r2SCAN run on CuAgGa2Br8 (space group C2), at 6 GPa (remark: without LO-TO splitting) finished: highest optical phonon frequency at Γ = 293 cm^-1
HSE06+D3 run on orthorhombic S (space group C2221) finished: V/N = 28.0 Å^3/atom [measured: S (Fddd): volume 25.76 Å³/atom (298 K, diffraction)]
N12 run on monoclinic Au3Pt (space group C2/m) finished: ΔE_f = 0.02 eV per atom
LDA run on Zr3Te2S2Se2 (space group Cm) finished: V/N = 24.7 Å^3/atom
r2SCAN+D3(BJ) run on trigonal Sn3NbS8 (space group P-3m1), 2 GPa finished: lowest zone-center optical phonon frequency (negative if imaginary) = -65.11 cm^-1
r2SCAN run on monoclinic BiAgBaTe3 (space group P21/m) (remark: doubtful) finished: hole effective mass (harmonic mean over directions) = 0.679 m_0
r2SCAN run on NaHS (space group I4/m), -2.4% biaxial strain in the (001) plane finished: V/N = 16.6 Å^3/atom
PET-OMAD-S (machine-learned potential) run on tetragonal IrTa (space group P4/mmm), +1.5% [100] uniaxial strain, lateral dimensions fixed finished: lowest zone-center optical phonon frequency (negative if imaginary) = 123.4 cm^-1
rVV10 run on SrPb2O2I2 (space group C2/m) finished: V/N = 28.9 Å^3/atom
PBEsol run on monoclinic Al2InScN4 (space group C2/m) finished: lowest zone-center optical phonon frequency (negative if imaginary) = 163.8 cm^-1, average high-frequency dielectric constant = 7.518, average lattice thermal conductivity at room temperature = 12.27 W/(m·K), directionally averaged lattice thermal conductivity at room temperature without isotope scattering = 12.28 W/(m·K), long-wavelength index of refraction (isotropic average) = 2.742
PET-OMat-S (machine-learned potential) run on Pt3Ni2In (space group P4/mmm) finished: ΔE_f = -0.15 eV per atom
PBEsol run on cubic InPb3O (space group Pm-3m) finished: bulk elastic modulus = 60 GPa
r2SCAN+rVV10 run on trigonal GeS (space group P3m1), -1% biaxial strain parallel to (0001) finished: V/N = 23.4 Å^3/atom [measured: unstrained GeS (Pnma): volume 20.48 Å³/atom (diffraction)]
WC run on hexagonal Ga3NiSc3Si2 (space group P-62m) finished: N(E) within ~0.2 eV of E_F = 0.464 states/eV per atom
PET-OMat-S (machine-learned potential) run on tetragonal Ni2Ir2GeSi (space group P4mm) finished: ΔE_f = -0.32 eV per atom
r2SCAN+D3(BJ) run on monoclinic TiZrHfSe6 (space group Cm) finished: V/N = 24.3 Å^3/atom